According to RPBE, a (112) slab of tetragonal Pt2Zn5Al (space group No. 123) (slab: large) has a RPBE adsorption energy of C of 3.61 eV, a RPBE adsorption energy of O of -0.31 eV and a RPBE adsorption energy of C relative to that of O of 3.92 eV. At the r2SCAN+rVV10 level, uzonite (tetraarsenic pentasulfide) shows an atomic volume of 25 Å³/atom. When it is measured, the volume is 25.17 Å³/atom (diffraction).